Computed values

Formula; Symmetry; System; Theory; Remark; Result; experimental value
Rb2PdH4; P42/mnm; (100) surface, 8.7 Å film; AM05; -; electron affinity (EA) 0.92 eV; -
Al1 Ga1 S3; Cmc2_1; freestanding sheet, 1-layer-thick film; HSEsol; -; "calculated direct band gap 3.993 eV; hole effective mass mh* harmonically averaged over directions 0.538 m_0"; -
Rh7 V1; Fm-3m; neutral vanadium vacancy (Vac_V), supercell size: 32 atoms; HSE06 hybrid DFT; -; electronic density of states near the Fermi level (within about 0.4 eV) 0.745 states/eV per atom; -
In1 N3 Sc1 Y1 (010); Pmmn; film 9.4 angstroms in thickness; HSE06 hybrid DFT; -; ionization potential 4.27 eV; -
vanadium(IV) telluride; R3m; freestanding sheet, 2 monolayers; rev-vdW-DF2; -; "electronic density of states near the Fermi level (within about 0.2 eV) 0.325 states/eV per atom; spin polarization near the Fermi level -32.93 %; maximum local spin moment 0.929 μB"; -
δ-FeAl3Si2; Pbcn; molybdenum-for-iron substitution (Mo_Fe), 1 of 4 replaced; r2SCAN+rVV10; -; substitution energy 0.90 eV; -
zinc molybdenum oxide; P2/c; -; MACE-MPA-0 (machine-learned potential); -; cell volume per atom 11.5 Å^3/atom; ZnMoO4 (P-1): volume = 14.27 Å³/atom (diffraction)
Pt2 Si2 Ti1 Zr1; P-4m2; gallium-for-silicon substitution (Ga_Si) (site 2 of 2), 1 of 8 replaced; r2SCAN meta-GGA; -; substitution energy 0.67 eV; -
VRuNiGa; I-4m2; (100) surface, 3.8 Å film; DFT (PBEsol); -; electron work function 4.73 eV; -
MoSTe; -; sheet; r2SCAN+rVV10; -; electron affinity (EA) 4.08 eV; -
Al1 Au3 Pd1; C2/m; -; HSE06 hybrid DFT; doubtful: it includes the strain energy of another functional's geometry; formation energy -0.36 eV per atom; -
Al6 Mo1 Ti1; P4/mmm; neutral aluminum antisite on the molybdenum site (Al_Mo), 32-atom supercell, elemental reference states; r2SCAN-L; doubtful: it includes the strain energy of another functional's geometry; E_form 1.99 eV; -